DFT results

At the r²SCAN+rVV10 level, SrGaAlTe4 (space group I222) shows a volume of 32.8 Å³ per atom. As measured, Ni5P4 (P63mc) has a volume of 12.20 Å³/atom (293 K, diffraction). At the r2SCAN level, pentanickel tetraphosphide (Ni$_5$P$_4$) (space group P6$_3$mc) shows a volume of 11.9 Å³ per atom. At the r2SCAN level, AgSn8W7O32 (space group P1) shows a volume of 13.6 Å³ per atom. According to r²SCAN+rVV10, GaO$_6$Y$_3$ (space group R$\bar{3}$) has a volume of 13.3 Å³ per atom. At the r2SCAN level, CdGa$_2$N$_4$Sn (space group I$\bar{4}$2m) shows a volume of 13.3 Å³ per atom. According to r2SCAN, Hf$_2$Ni$_2$Sn (space group P4$_2$/mnm) has a volume of 16.6 Å³ per atom. According to r²SCAN+rVV10, Ni2BiTe (space group P-6m2) has a volume of 18.4 Å³ per atom. According to r2SCAN, BGaTa$_4$ (space group Cmcm) has a volume of 15.1 Å³ per atom. According to r2SCAN, In4SnS4 (space group Pa-3) has a volume of 27.4 Å³ per atom. At the r2SCAN level, ClGe$_{12}$Hf$_{36}$N$_{12}$ (space group Pm) (non-spin-polarized) shows a volume of 16.2 Å³ per atom. According to r2SCAN, indium manganite (MnInO$_3$) (space group P6$_3$/mmc) has a volume of 11.5 Å³ per atom. According to r2SCAN, B$_3$Ba$_5$CNO$_9$ (space group C222$_1$) has a volume of 16.3 Å³ per atom. According to r²SCAN+rVV10, NaSrBi2 (space group P4/nmm) has a volume of 33.7 Å³ per atom. According to r²SCANh, Ca3Pd2Sn2 (space group Pbcm) has a volume of 24.9 Å³ per atom. Experiment gives Mo4O11Y4 (Pbam) a volume of 12.54 Å³/atom (293 K, diffraction). At the r2SCAN level, Mo$_4$O$_{11}$Y$_4$ (space group Pbam) shows a volume of 12.6 Å³ per atom. At the r2SCAN level, Au$_4$Pd$_7$Y (space group P4/mmm) shows a volume of 16.5 Å³ per atom. At the r²SCAN+rVV10 level, Al$_5$Cu (space group P4/mmm) shows a volume of 15.0 Å³ per atom. At the r²SCAN+U+rVV10 level, CrTiBr6 (space group P-31c) shows a volume of 27.8 Å³ per atom. At the r²SCAN+U level, La2FeO5 (space group Pnma) shows a volume of 15.2 Å³ per atom. At the r²SCAN+rVV10 level, InNb$_6$Se$_5$Te$_3$ (space group P$\bar{6}$) shows a volume of 21.6 Å³ per atom. According to r²SCAN0, Ag$_8$Bi$_7$F$_{32}$Os (space group C2/m) has a volume of 14.9 Å³ per atom. According to r2SCAN, Y2FeAl8 (space group P4/mmm) has a volume of 18.1 Å³ per atom. At the r²SCAN+rVV10 level, In$_2$Se$_4$Te (space group C2/m) shows a volume of 28.7 Å³ per atom. According to r²SCAN+U, B$_{15}$GaNi$_8$O$_{32}$ (space group P1) has a volume of 7.9 Å³ per atom. According to r²SCAN+rVV10, Ca$_5$Nb$_4$O$_{15}$ (space group P$\bar{3}$m1) has a volume of 12.6 Å³ per atom. At the r²SCAN+rVV10 level, AlAsSeZn (space group Pmm2) shows a volume of 22.6 Å³ per atom. At the r²SCAN+rVV10 level, InS$_3$Sc (space group C2/m) shows a volume of 21.7 Å³ per atom. Measurements on IrTe2 (C2) find a volume of 23.77 Å³/atom (100 K, diffraction). At the r2SCAN level, iridium ditelluride (IrTe$_2$) (space group C2/m) shows a volume of 24.3 Å³ per atom. At the r²SCAN+rVV10 level, CdHgMg$_2$S$_4$ (space group I$\bar{4}$) shows a volume of 23.8 Å³ per atom. According to r2SCAN, In$_2$SnY (space group P4/mmm) has a volume of 25.1 Å³ per atom. Measurements on AlSi2Tm2 (Immm) find a volume of 19.32 Å³/atom (diffraction). According to r2SCAN, AlSi$_2$Tm$_2$ (space group Immm) has a volume of 19.4 Å³ per atom. At the r²SCANh level, Li$_{16}$PtS$_{32}$Tl$_{15}$Zn$_{16}$ (space group P1) shows a volume of 20.9 Å³ per atom.